Q: What does r²SCAN+rVV10 give for a (121)-oriented surface of Bi2B3Br3 (P1, #1)?
A: The surface formation energy is 0.15 J/m^2.

Q: What does r2SCAN give for Sr4AgO6 (P-1)?
A: The surface oxygen vacancy formation energy is 1.26 eV.

Q: What does r2SCAN give for BiAsO4 (I4_1/a, #88)?
A: The cell volume per atom is 12.7 Å³ per atom.
As measured, BiAsO4 (I41/a) has a volume of 12.58 Å³/atom (diffraction).

Q: What does HSE06+D3 give for N2O3 (P2_12_12_1, #19)?
A: The computed minimum direct band gap is 2.93 eV, the ρ is 1.67 g/cm^3 and the energy relative to competing phases is 169 meV per atom.
In experiments on N2O3 (solid), the density is 1.694 g/cm³ (158 K).

Task: estimate the r2SCAN result for SnZnCuNi (F-43m, #216).
Answer: computed band gap 0.00 eV

Q: What does DD-r²SCANH with spin-orbit coupling give for Lu4Na2Si9ON16 (Cm, #8)?
A: The computed band gap is 4.52 eV.

Task: estimate the r2SCAN result for a (31-1)-oriented surface of Nb3LaO9 (C2/m, #12).
Answer: surface formation energy 0.91 J/m^2

Q: What does r²SCAN+rVV10 give for PbTc2Mo4W7 (P4/nmm, #129)?
A: The E_f is 0.04 eV per atom.

Q: What does evGW0 give for Sn6SiO8 (P6_3mc, #186)?
A: The computed band gap is 3.34 eV.

Task: estimate the r2SCAN result for SnF3 (C2/c).
Answer: E_f -2.60 eV per atom

Task: estimate the HSE06 result for ordered In0.75Ga0.25N (I-42m, #121).
Answer: computed band gap 0.96 eV

Task: estimate the r2SCAN result for the (0001) surface of IrCu2Zn (R3m).
Answer: surface formation energy 1.34 J/m^2